Calculated properties

Hg3SCl2 (space group P-1) by r2SCAN+rVV10 -> cell volume per atom 26.2 Å³/atom
Y3Fe2S8 (space group R-3m) by r2SCAN meta-GGA -> cell volume per atom 24.0 Å³/atom
NiAs2 (space group Pbca) by r2SCAN meta-GGA -> cell volume per atom 16.0 Å³/atom; vs expt.: volume 15.86 Å³/atom (diffraction)
WNi2Ir (space group I4/mmm) by r2SCAN meta-GGA -> cell volume per atom 12.7 Å³/atom
Sr2SiSe4 (space group P21/c) by HSEsol -> cell volume per atom 27.2 Å³/atom
NpAs (space group Fm-3m) by r2SCAN+rVV10 -> cell volume per atom 25.8 Å³/atom; vs expt.: volume 24.67 Å³/atom (diffraction)
ordered K0.5Na0.5Si4 (space group P3m1) by r2SCAN+rVV10 -> cell volume per atom 23.9 Å³/atom
Mo4CuB3 (space group I4/mcm), no spin by r2SCAN meta-GGA -> cell volume per atom 11.1 Å³/atom
SiH3F (space group Cmc21) by r2SCAN+D4 -> cell volume per atom 13.3 Å³/atom
YNbC2 (space group P63/mmc) by r2SCAN meta-GGA -> cell volume per atom 13.5 Å³/atom
KSbS2 (space group Pna21) by HSE06+D3 -> cell volume per atom 27.3 Å³/atom
NiRhZnAl (space group R3m) by r2SCAN meta-GGA -> cell volume per atom 12.5 Å³/atom